Simulation summary

GGA-PBEsol predicts that GeSi2 in No. 44 ((001)-plane biaxial strain: +1.6%) has an a-axis length of 3.959 Å, a lattice parameter b of 11.86 Å, a lattice constant c of 5.428 Å, a ρ of 3.357 g/cc, a mean nearest-neighbour distance of 2.382 Å and a min. Si–1NN distance of 2.365 Å.
GGA-PBEsol gives Sn3S5Se in No. 156 ((0001)-plane biaxial strain: -1.5%) a directional harmonic mean hole mass ⟨1/mh*⟩⁻¹ of 0.476 m₀.
HSE06 hybrid DFT gives MgCd2Zn3Se6 in No. 157 a calculated energy gap of 2.32 eV.
GGA-PBEsol gives Pt3PdGeSi3 in Pm (+4.5% biaxial strain in the (100) plane) an average volume per atom of 15.9 Å³ per atom.
GGA-PBE gives InGa5N6 in No. 8 ((001)-plane biaxial strain: -1%) an average volume per atom of 12.3 Å³ per atom.
PBE0@PBE gives rocksalt RbI in No. 225 (at 4.5 gigapascals) a calculated energy gap of 6.07 eV. Experiment gives RbI (rocksalt, Fm-3m) at ambient pressure a band gap of 6.1 eV.
PBE+U predicts that Li8VO5F in No. 173 has a formation energy of -2.30 eV per atom.
GGA-PBEsol predicts that WSi in No. 65 has a mean density of states in a window of roughly ±0.2 eV centred on EF of 0.565 states/eV per atom and a mean Fermi speed of 8.278 10⁵ m/s.